rhombohedral lanthanum aluminate (R-3c), biaxial ε∥ = -1.5%, (0001) plane
functional: hybrid DFT (HSE06)
calculated Eg: 5.18 eV
lab value: unstrained LaAlO3 (R-3c): band gap = 5.6 eV (single crystal, optical measurement)

SrCuO2 (Cmcm)
functional: HSE12s
calculated Eg: 0.00 eV
lab value: band gap = 1.42 eV (single crystal, 300 K, polarized absorption)

Nb4Li3 (P6/mmm)
functional: DFT (r2SCAN)
calculated Eg: 0.00 eV

Cs2AgScBr6 (Fm-3m)
functional: HSEsol
calculated Eg: 4.06 eV

Al2O3 (R3m), +2.4% biaxial strain in the (10-10) plane
functional: GLLB-SC
calculated Eg: 7.18 eV
lab value: unstrained Al2O3 (R-3c): band gap = 8.8 eV

Ta2B (R3m), on the lattice of Zr2B
functional: hybrid DFT (HSE06)
calculated Eg: 0.00 eV
lab value: unstrained Ta2B (C16 (Al2Cu type), I4/mcm): band gap = 0 eV (a metal, no gap)

2H-tungsten disulfide, +2% [11-20] uniaxial strain
functional: HSE06+D3(BJ)
calculated Eg: 1.49 eV
lab value: unstrained WS2 (2H, P63/mmc): band gap = 1.4 eV (bulk, indirect)

Hf2SnNbO8 (Cmm2)
functional: hybrid DFT (HSE06)
calculated Eg: 0.00 eV

TaNbCo4Al6 (I4/mmm), -1% biaxial strain in the (100) plane
functional: hybrid DFT (HSE06)
calculated Eg: 0.00 eV

Zn5NiO6 (C2/m), under +3% shear between [100] and [010]
functional: hybrid DFT (HSE06)
calculated Eg: 2.67 eV

BaBiO2I (I4mm)
functional: evGW0@r²SCAN
calculated Eg: 2.95 eV

RbLiCd3O4 (Cm), +0.5% [010] uniaxial strain
functional: DD-r²SCANH
calculated Eg: 2.87 eV

potassium dichloroiodate (C2/c)
functional: DD-RSH-CAM
calculated Eg: 5.23 eV

Hf2Mo (Cmcm)
functional: hybrid DFT (HSE06)
calculated Eg: 0.00 eV

CaPt3Al2 (P6/mmm)
functional: GAM
calculated Eg: 0.00 eV

Zr2CN (Pnnm)
functional: DFT-LDA
calculated Eg: 0.00 eV